Computed values

Crystal  Space group  Case  lab value  Functional  Result
ScAl2Si2  #164  -  -  r2SCAN  lattice constant a 4.119 Å; length of lattice vector c 6.277 Å; ρ 2.792 g/cm^3; mean nearest-neighbour distance 2.542 Å; closest atom–atom distance 2.469 Å
ZrIn2  I41/amd  -  a = 4.385, c = 27.23 Å (cell quoted from ICSD 640720)  r2SCAN  lattice constant a 4.408 Å; length of lattice vector c 27.36 Å; ρ 8.020 g/cm^3; mean nearest-neighbour distance 3.024 Å; closest atom–atom distance 2.992 Å
hexagonal CrSi2  -  Ir replacing Cr, 1 in 9  -  r2SCAN  lattice constant a 4.382 Å; length of lattice vector c 6.382 Å; ⟨dNN⟩ (dopant site, 10-fold coordination) 2.555 Å; ΔV_atom/V_atom 2.096 %
ScZrCoGe2  #12  -  -  r2SCAN  lattice constant a 10.02 Å; b-axis lattice constant 3.966 Å; length of lattice vector c 9.562 Å
HfNi2Si2  I4/mmm  Ru substituting for Hf, 1 in 5  -  r2SCAN  lattice constant a 3.647 Å; length of lattice vector c 9.847 Å; ⟨dNN⟩ (dopant site, 16-fold coordination) 2.934 Å; ΔV_atom/V_atom -1.842 %
Hg2Zn4SeTe5  #156  Sb replacing Zn (site 1 of 4), 1 in 12  -  r2SCAN  lattice constant a 4.414 Å; length of lattice vector c 21.80 Å; ⟨dNN⟩ (dopant site, 4-fold coordination) 3.014 Å; ΔV_atom/V_atom 2.881 %
PtCu6Zn  P4/mmm  -  -  r2SCAN  lattice constant a 5.169 Å; length of lattice vector c 3.657 Å
K3VO8  #121  Ta replacing vanadium, 1 in 4  -  r2SCAN  lattice constant a 6.733 Å; length of lattice vector c 7.638 Å; ⟨dNN⟩ (dopant site, 8-fold coordination) 2.024 Å; ΔV_atom/V_atom 1.500 %
Y4PSe2S  P2/m  Sb substituting for P, 1 in 4  -  r2SCAN  lattice constant a 6.967 Å; b-axis lattice constant 4.034 Å; length of lattice vector c 7.079 Å; ⟨dNN⟩ (dopant site, 6-fold coordination) 2.940 Å; ΔV_atom/V_atom 1.978 %
AlB2-type TiB2  P6/mmm  Ca substituting for Ti, 1 in 8  -  r2SCAN  lattice constant a 3.051 Å; length of lattice vector c 3.310 Å; ⟨dNN⟩ (dopant site, 12-fold coordination) 2.471 Å; ΔV_atom/V_atom 4.468 %
SrAgP  P63/mmc  Ca substituting for Sr, 1 in 18  -  r2SCAN  lattice constant a 4.403 Å; length of lattice vector c 8.286 Å; ⟨dNN⟩ (dopant site, 12-fold coordination) 3.239 Å; ΔV_atom/V_atom -0.564 %
Ti3Sn  Pm-3m  Mo substituting for Sn, 1 in 8  -  r2SCAN  lattice constant a 4.141 Å; ⟨dNN⟩ (dopant site, 12-fold coordination) 2.848 Å; ΔV_atom/V_atom -0.941 %
Sc2I3  C2/m  Ti substituting for Sc (4-fold site), 12.5% Ti  -  r²SCAN+D3(BJ)  lattice constant a 18.30 Å; b-axis lattice constant 3.847 Å; length of lattice vector c 10.33 Å; ⟨dNN⟩ (dopant site, 4-fold coordination) 2.839 Å; ΔV_atom/V_atom -1.462 %
ZrWTi3C5  #160  Nb replacing Zr, 1 in 4  -  r2SCAN  lattice constant a 3.108 Å; length of lattice vector c 38.16 Å; ⟨dNN⟩ (dopant site, 6-fold coordination) 2.239 Å; ΔV_atom/V_atom -0.835 %
alpha-Sn  Fd-3m  Al substituting for Sn, 12.5% Al  -  r2SCAN  lattice constant a 6.476 Å; ⟨dNN⟩ (dopant site, 4-fold coordination) 2.701 Å; ΔV_atom/V_atom -4.085 %
GeSi8C  Imm2  P substituting for Si (site 5 of 8), 1 in 40  -  r2SCAN  lattice constant a 3.708 Å; b-axis lattice constant 3.697 Å; length of lattice vector c 26.31 Å; ⟨dNN⟩ (dopant site, 4-fold coordination) 2.299 Å; ΔV_atom/V_atom -0.477 %
ordered Cd0.4Zn0.6Te0.4Se0.6  #8  -  -  PBEsol  lattice constant a 7.294 Å; b-axis lattice constant 4.234 Å; length of lattice vector c 17.58 Å; ρ 5.639 g/cm^3; mean nearest-neighbour distance 2.539 Å; average nearest-neighbor distance around Te (CN = 4) 2.682 Å
rock-salt InAs  Fm-3m  -  -  r2SCAN  lattice constant a 5.684 Å
ordered Sr0.5Ca0.5ZnSn  #156  Ba replacing Sr, 1 in 4  -  PBEsol  lattice constant a 4.653 Å; length of lattice vector c 7.977 Å; ⟨dNN⟩ (dopant site, 14-fold coordination) 3.560 Å; ΔV_atom/V_atom 2.485 %
Sc5AuCu4  P4/mmm  -  -  r2SCAN  lattice constant a 3.258 Å; length of lattice vector c 16.44 Å; ρ 6.431 g/cm^3; mean nearest-neighbour distance 2.820 Å; closest atom–atom distance 2.809 Å
Sc2CoPt3Si4  #115  -  -  r2SCAN  lattice constant a 3.851 Å; length of lattice vector c 10.45 Å
Ga2S3  #109  -  -  r2SCAN  lattice constant a 6.778 Å; length of lattice vector c 10.64 Å
Sc2TiRu3Si3  #38  -  -  r2SCAN  lattice constant a 3.381 Å; b-axis lattice constant 11.68 Å; length of lattice vector c 6.793 Å; ρ 6.501 g/cm^3; mean nearest-neighbour distance 2.514 Å; closest atom–atom distance 2.380 Å
Y4P3Se  #139  Bi replacing Y (next to 5 P and 1 Se), 1 in 16  -  r2SCAN  lattice constant a 5.707 Å; length of lattice vector c 11.44 Å; ⟨dNN⟩ (dopant site, 6-fold coordination) 2.892 Å; ΔV_atom/V_atom 0.769 %